formula; symmetry; system; functional; result; experiment
CaAl2Si2-type BaCd2As2; P-3m1; -; r2SCAN+rVV10; formation energy -0.80 eV/atom; -
HfZrO4; P21/c; -; r²SCAN; electronic permittivity by r2SCAN 4.52; -
orthorhombic Sr2Si; Pnma; (001) face; r²SCAN; adsorption energy of whole CH4 in r2SCAN -0.13 eV; -
raspite (PbWO4); P21/c; -; r²SCAN; volume 15.2 Å³/atom; volume 14.89 Å³/atom (diffraction)
N1 Ta2 Zr1; P4/nmm; (001) face; r²SCAN; work function 2.89 eV; -
Au1 K2 Zn1; R3m; -; r2SCAN+rVV10; "density 3.73 g/cm³; energy above competing phases 35 meV/atom; cohesive energy 1.98 eV/atom; states at Fermi level 0.47 per eV per atom"; -
Pt2 Se3 Tl1; P-3m1; -; QSGW; calculated band gap 0.69 eV; -
Th2Tl; I4/mcm; (211) surface; PBEsol; surface energy 1.14 J/m2; -